Q: What does r2SCAN meta-GGA give for Ni2RhP (nickel rhodium phosphide) [Cmcm, #63]?
A: The incompressibility is 236 GPa.

Task: estimate the r2SCAN+rVV10 result for Se [R-3, #148].
Answer: incompressibility 16 GPa
As measured, Se (P3121) has a bulk modulus of 9.097 GPa.

Q: What does r2SCAN+U give for Cu2NiSiO5 [C2/c]?
A: The incompressibility is 102 GPa.

Task: estimate the r2SCAN meta-GGA result for SrCuZn2Ge (strontium copper zinc germanide) [I4mm, #107].
Answer: incompressibility 69 GPa

Q: What does r2SCAN meta-GGA give for La11V4O26 (lanthanum vanadium oxide) [P-1, #2]?
A: The incompressibility is 94 GPa.

Task: estimate the r2SCAN meta-GGA result for Ag1 Cu2 P1 S4 [Pmn21, #31].
Answer: incompressibility 77 GPa

Task: estimate the r2SCAN+U result for Li3CrO4 (lithium chromium oxide) [Pmn21, #31].
Answer: incompressibility 70 GPa

Q: What does r2SCAN meta-GGA give for MgZnSi (magnesium zinc silicide) [P63/mmc, #194]?
A: The incompressibility is 67 GPa.

Task: estimate the r2SCAN+rVV10 result for MnC4H2N8·6H2O [P-1, #2].
Answer: incompressibility 25 GPa

Task: estimate the r2SCAN+U result for Ca2Ni3O8 (calcium nickel oxide) [C2/m, #12].
Answer: incompressibility 147 GPa

Q: What does r2SCAN meta-GGA give for Ti5TaOs4 intermetallic [P4/mmm, #123]?
A: The incompressibility is 229 GPa.

Q: What does r2SCAN+rVV10 give for BaInAlTe4 (barium indium aluminum telluride) [I222, #23]?
A: The incompressibility is 26 GPa.

Q: What does r2SCAN meta-GGA give for Ge3 Te4 [R-3m, #166]?
A: The incompressibility is 29 GPa.

Q: What does r2SCAN meta-GGA give for scheelite-type KRuO4?
A: The incompressibility is 26 GPa.

Q: What does r2SCAN meta-GGA give for In3AlP4 (indium aluminum phosphide) [I-42m, #121]?
A: The incompressibility is 74 GPa.

Q: What does r2SCAN meta-GGA give for N1 O3 Ti4 [Pm-3m, #221]?
A: The incompressibility is 230 GPa.

Q: What does r2SCAN meta-GGA give for Mn6GeSi [P4/mmm]?
A: The incompressibility is 139 GPa.

Task: estimate the r2SCAN meta-GGA result for Heusler Co2FeGe [Fm-3m].
Answer: incompressibility 212 GPa

Q: What does r2SCAN+rVV10 give for H1 O2 Sc1 [Pmn21, #31]?
A: The incompressibility is 136 GPa.
In the lab, H1 O2 Sc1 (Pnma) shows a bulk modulus of 101 GPa (powder, in situ X-ray diffraction to 4.12 GPa).

Q: What does r2SCAN+U give for La2Ni2O5 (lanthanum nickel oxide) [C2/c, #15]?
A: The incompressibility is 136 GPa.

Task: estimate the r2SCAN meta-GGA result for MoRu3 intermetallic [P-6m2, #187].
Answer: incompressibility 315 GPa

Q: What does r2SCAN+rVV10 give for CoH6C4O6 [P21/c, #14]?
A: The incompressibility is 15 GPa.

Q: What does r2SCAN+rVV10 give for MgGa2Te4 (magnesium gallium telluride) [I-4, #82]?
A: The incompressibility is 32 GPa.

Q: What does r2SCAN meta-GGA give for CuP2 (copper phosphide) [P21/c, #14]?
A: The incompressibility is 99 GPa.

Task: estimate the r2SCAN meta-GGA result for Ti3SnN (titanium tin nitride) [Pm-3m, #221].
Answer: incompressibility 151 GPa

Task: estimate the r2SCAN+rVV10 result for Ge1 Pt1 S1 [Pca21, #29].
Answer: incompressibility 154 GPa

Q: What does r2SCAN meta-GGA give for HfZr2Se6 (hafnium zirconium selenide) [P-3m1, #164]?
A: The incompressibility is 25 GPa.

Task: estimate the r2SCAN+U result for HoFeO3 [Pnma].
Answer: incompressibility 199 GPa

Q: What does r2SCAN+rVV10 give for O11 S2 V2 [C2/c, #15]?
A: The incompressibility is 42 GPa.

Q: What does r2SCAN meta-GGA give for Zr6ZnSn [Fm-3m]?
A: The incompressibility is 102 GPa.

Task: estimate the r2SCAN meta-GGA result for C1 Cu1 Nb2 S2 [P3m1, #156].
Answer: incompressibility 164 GPa

Task: estimate the r2SCAN meta-GGA result for orthorhombic Li3AlF6.
Answer: incompressibility 67 GPa